Calculated properties

According to HSE06, the (100) surface plane of tetragonal Mg2Sn5 (space group #127) (d_slab = 5.2 Å) has a computed electronic band gap of 0.0 eV.
According to HSE06, monoclinic SnGeS3 (space group #14) has a computed electronic band gap of 2.2 eV. In the lab, it shows a band gap of 2.23 eV.
According to HSEsol, monoclinic LiAlP2S6 (space group #15) has a computed electronic band gap of 3.7 eV.
According to GW (G0W0 from r2SCAN), monoclinic SrCaScAgTe4 (space group #10) has a computed electronic band gap of 1.5 eV.
According to RS-DDH, Si3GeO8 (space group P-4) has a computed electronic band gap of 9.6 eV.
At the PBEsol level, tetragonal VCu4Ru4 (space group #139) shows a computed electronic band gap of 0.0 eV.
At the HSE06 level, the (100) surface of Sc5SiTe4 (space group I4/m) (9.1 Å film) shows a computed electronic band gap of 0.0 eV.
At the PBEsol+SOC level, a slab model of the (110) surface of TiFe2Rh (thickness ≈ 8 Å, Os substituted for the outermost Fe) shows a computed electronic band gap of 0.0 eV.
At the HSE06 level, the (100) surface plane of tetragonal LaRuPdSi2 (space group #119) (d_slab = 10.3 Å) shows a computed electronic band gap of 0.0 eV.
According to LDA, the (010) surface plane of monoclinic AgCuO2 (space group #14) (d_slab = 6.5 Å) has a computed electronic band gap of 0.2 eV.
According to HSE12s, tetragonal MnCo2Al3 (space group #123) has a computed electronic band gap of 0.0 eV.
At the mBEEF level, rhombohedral Cd2Zn2S3Se (space group #160) shows a computed electronic band gap of 1.9 eV.
At the HSE06 level, the (110) surface plane of monoclinic Ca2Ti3O8 (space group #12) (d_slab = 10.4 Å) shows a computed electronic band gap of 4.7 eV.
At the r²SCAN level, Mg3S2Se (space group Immm) shows a computed electronic band gap of 3.0 eV.
According to HSE06, the (0001) surface plane of hexagonal VIr3 (space group #194) (d_slab = 6.5 Å) has a computed electronic band gap of 0.0 eV.
According to r²SCAN, the (10-10) surface plane of rhombohedral CaLa2ZrO6 (space group #148) (d_slab = 5.2 Å) has a computed electronic band gap of 3.3 eV.